First-principles data

* rhodochrosite (MnCO₃): B3LYP isotropic shear modulus 45.0 GPa, isotropic Young's modulus 118 GPa, isotropic Poisson's ratio 0.309, elastic constant C11 203 GPa, elastic constant C12 86.7 GPa, elastic constant C13 66.1 GPa; vs measured: C11 = 224 GPa (Brillouin scattering), C12 = 93 GPa (Brillouin scattering), C13 = 76 GPa (Brillouin scattering)
* CeSn₃ in Pm3̄m: rev-vdW-DF2 isotropic shear modulus 34.2 GPa, isotropic Young's modulus 86.5 GPa, isotropic Poisson's ratio 0.264, elastic constant C11 91.7 GPa, elastic constant C12 46.0 GPa, elastic constant C13 46.0 GPa; vs measured: Young's modulus = 69 GPa (nanoindentation), C11 = 81 GPa